According to DFT-PBEsol, tetragonal V5B2Si in No. 140 has a volume per atom of 10.9 Å3/atom. Experimentally, V5B2Si (I4/mcm) has a volume of 11.38 Å³/atom (diffraction).

According to DFT-PBEsol, orthorhombic WCr3O8 in No. 65 (+1.6% equibiaxial strain in (001), other strain components zero) has a DOS within ~0.4 eV of E_F of 0.287 states/eV per atom, a near-E_F spin polarization of 74.87 %, a highest spin magnetic moment among all atomic sites of 2.519 μ_B and an average in-plane stress (tensile positive) of 7.699 GPa.